Within DFT (PBEsol), a neutral Mo vacancy (site 2 of 2) in ZnMoO4 (C2/m) (24-atom cell, from the pure elements) is found to have an E_form of 10.02 eV.
Within DFT (PBEsol), a slab cut parallel to the (010) plane of AlNi₅ (about 11 Å thick ({110} on the underlying cubic axes)) is found to have a length of lattice vector a of 3.524 Å, a unit-cell parameter b of 4.931 Å, a mean NN distance of 2.415 Å and a thickness between the outermost atoms of 9.711 Å.
Within hybrid DFT (HSE06), Pt₂Eu (Fd3̄m) is found to have a DOS within ~0.4 eV of EF of 0.481 states/eV per atom, a spin polarisation in the vicinity of the Fermi level of 19.96 % and a max. atomic spin moment ms of 7.016 μB. In the lab, it shows an ordered moment of 7 μB (single crystal, for Eu, magnetization).
MoSi (P4/nmm) was studied in r2SCAN+SOC, where its DOS within ~0.4 eV of EF equals 0.337 states/eV per atom.
Zn₃CdGe₂Pb₂As₈ (C2) was studied in PET-MAD-S 1.6 (machine-learned potential), where its bulk elastic modulus equals 59 GPa.
Within rev-vdW-DF2, CuAg3N4C4O4 (P-1) (remark: doubtful: the cell and its end members may not have kept one structure) is found to have an enthalpy of mixing ΔH_mix from the Cmcm end members AgNCO and CuNCO of -1.948 meV/atom.
Mo at the Ti position in TiSrSi₂O₇ (Cmcm) (1 in 4) was studied in hybrid DFT (HSE06), where its length of lattice vector a equals 5.363 Å, its unit-cell parameter b equals 14.60 Å, its lattice constant c equals 7.081 Å, its mean dopant–nearest-neighbour distance equals 1.672 Å and its lattice volume change on a per-atom basis equals 0.446 %.
A (100) film of V4Rh5 (about 8 Å thick ({110} on the underlying cubic axes), with Ir for the outermost Rh) was studied in hybrid DFT (HSE06), where its DOS within ~0.2 eV of EF equals 0.693 states/eV per atom.
Hg at the Ga position in Ga₂Fe₅Si (I4/mmm) (12.5% Hg) was studied in PBEsol+DMFT, where its maximum dynamically screened moment of a d shell in the paramagnetic state equals 2.127 μB and its highest instantaneous on-site magnetic moment of the d electrons equals 2.465 μB.
Within DFT (r2SCAN), the (110) surface of Sr2Ca2Mg (I4/mmm) (14.7 Å film) is found to have a mean NN distance of 3.638 Å, a geometric slab thickness excluding atomic radii of 12.01 Å and a shortest nearest-neighbor distance of 3.487 Å.
Within DFT (r2SCAN), a (112̄0)-oriented ZrHfSbAs surface (P3̄m1) (7.7 Å film) is found to have a surface formation energy of 1.45 J/m².
A neutral I vacancy (site 1 of 2) in In₂YNaI₆ (R3) (30-atom cell) was studied in DFT (r2SCAN), where its total magnetization of the cell equals 1 μB and its max. atomic spin moment ms equals 0.090 μB.
Within DFT-LDA, the (100) surface of Sr2CoPtO6 (I4/m) (7.9 Å film) is found to have a work function φ of 5.33 eV.
A slab cut parallel to the (101̄0) plane of Ga₃RhY₂ (about 14 Å thick (on the ordered crystal's own axes)) was studied in mBEEF, where its DOS within ~0.2 eV of EF equals 0.439 states/eV per atom.
Within DFT (r2SCAN), Bi₃Y₈SbTe₄ (R3̄m) is found to have a length of lattice vector a of 8.829 Å and a lattice constant c of 21.55 Å.
A neutral Hg-on-Zn antisite defect (site 3 of 3) in Zn₃Hg₂Se₂Te₃ (Cm) (30-atom cell, from the pure elements) was studied in r2SCAN+D3(BJ) (remark: doubtful: it includes the strain energy of another functional's geometry), where its E_form equals 0.88 eV.